1. CaCo$_{2}$SiP [I4mm]: r²SCAN bulk modulus B 111 GPa
2. Ag3RhF6 [C2/m]: r²SCAN bulk modulus B 64 GPa
3. Sc$_{13}$Zr$_{3}$ [Amm2]: r²SCAN bulk modulus B 62 GPa
4. Lu$_{3}$RuO$_{7}$ [Amm2]: r²SCAN bulk modulus B 150 GPa
5. Sr$_{2}$AgAuSb$_{2}$ [P-6m2]: r²SCAN+rVV10 bulk modulus B 53 GPa
6. PdTe$_{2}$ [Cmc2$_{1}$]: r²SCAN+rVV10 bulk modulus B 49 GPa [expt.: PdTe2 (trigonal CdI2 type, P-3m1): bulk modulus 102 GPa (high-pressure X-ray diffraction)]
7. CuInZrSe$_{2}$S [Cmcm]: r²SCAN bulk modulus B 41 GPa
8. Y$_{5}$Rh$_{4}$Cu [P4/mmm]: r²SCAN bulk modulus B 105 GPa